{"formula": "TaNbO5", "sg": "P2/m", "case": "-0.75% biaxial strain in the (001) plane", "xc": "PET-MAD-S 1.6 (machine-learned potential)", "average volume per atom [Å³/atom]": 14}
{"formula": "zincblende ZnSe", "sg": "F-43m", "case": "-2% axial strain in the [111] direction", "experiment": "unstrained ZnSe (F-43m): volume = 22.55 Å³/atom (diffraction)", "xc": "Stillinger-Weber (force field)", "average volume per atom [Å³/atom]": 23}
{"formula": "Fe3Co2Pd2", "sg": "R3m", "case": "-3.6% axial strain in the [0001] direction", "xc": "SevenNet-0 (machine-learned potential)", "average volume per atom [Å³/atom]": 13}
{"formula": "W3MoS8", "sg": "P-6m2", "case": "+1.2% axial strain in the [0001] direction", "xc": "PET-OMAD-S+D3(BJ) (machine-learned potential)", "average volume per atom [Å³/atom]": 17}
{"formula": "Sr3V2O8", "sg": "R-3m", "case": "-1.2% uniaxial strain along [0001]", "experiment": "unstrained Sr3V2O8 (R-3m): volume = 14.10 Å³/atom (diffraction)", "xc": "MACE-MPA-0 (machine-learned potential)", "average volume per atom [Å³/atom]": 15}
{"formula": "hexagonal Laves phase TaCr2", "experiment": "volume = 14.11 Å³/atom (diffraction)", "xc": "GGA-PBEsol", "average volume per atom [Å³/atom]": 13}
{"formula": "PtCu3Al8", "sg": "C222", "case": "(001)-plane biaxial strain: +1.5%", "xc": "PET-OMat-S (machine-learned potential)", "average volume per atom [Å³/atom]": 16}
{"formula": "Y3AlAs4", "sg": "P3m1", "case": "P = 8 GPa", "xc": "revPBE", "remark": "doubtful: the cell's symmetry or starting geometry may have kept it from a lower structure", "average volume per atom [Å³/atom]": 26}
{"formula": "CaC2-type BaO2", "case": "-1% axial strain in the [100] direction", "experiment": "unstrained BaO2 (I4/mmm): volume = 16.52 Å³/atom (diffraction)", "xc": "GGA-PBEsol", "average volume per atom [Å³/atom]": 16}
{"formula": "1T-HfS2", "xc": "CHGNet 0.3.0+D3(BJ) (machine-learned potential)", "average volume per atom [Å³/atom]": 22}
{"formula": "L10 FePd", "case": "P = 2.5 GPa", "xc": "MEAM (force field)", "average volume per atom [Å³/atom]": 13}
{"formula": "Mg2TiGeSe6", "sg": "R3", "xc": "GGA-PBE", "average volume per atom [Å³/atom]": 23}
{"formula": "BaSrRu2O6", "sg": "Amm2", "case": "+0.5% axial strain in the [100] direction", "xc": "GGA-PBE", "average volume per atom [Å³/atom]": 13}
{"formula": "Li3Al2GaO6", "sg": "C2/m", "xc": "PET-OMat-S (machine-learned potential)", "average volume per atom [Å³/atom]": 9}
{"formula": "GeSiN2O", "sg": "P21", "case": "(100)-plane biaxial strain: +0.75%", "xc": "r²SCAN", "average volume per atom [Å³/atom]": 13}
{"formula": "GaBAsP", "sg": "R3m", "case": "-0.75% axial strain in the [1-100] direction", "xc": "rev-vdW-DF2", "average volume per atom [Å³/atom]": 17}
{"formula": "HfSnGe2O8", "sg": "Cmm2", "xc": "GGA-PBEsol", "average volume per atom [Å³/atom]": 11}
{"formula": "Co2NiAs", "sg": "I-4", "xc": "GGA-PBE", "average volume per atom [Å³/atom]": 12}
{"formula": "Ni5Mg4Ga", "sg": "P4/m", "xc": "PET-OMat-S (machine-learned potential)", "average volume per atom [Å³/atom]": 14}
{"formula": "TaCoNiSi2", "sg": "I-4m2", "xc": "GGA-PBEsol", "average volume per atom [Å³/atom]": 12}
{"formula": "CaCdHg6S8", "sg": "P-42m", "xc": "r²SCAN", "average volume per atom [Å³/atom]": 27}
{"formula": "In2O", "sg": "Pn-3m", "xc": "revTPSS", "average volume per atom [Å³/atom]": 21}
{"formula": "CuSnF6", "sg": "R-3", "case": "-2% uniaxial strain along [0001]", "experiment": "unstrained CuSnF6 (R-3): volume = 13.12 Å³/atom (diffraction)", "xc": "GGA-PBEsol", "average volume per atom [Å³/atom]": 14}
{"formula": "CrSi", "sg": "Pm-3m", "experiment": "CrSi (P213): volume = 12.33 Å³/atom (diffraction)", "xc": "GGA-PBE", "average volume per atom [Å³/atom]": 12}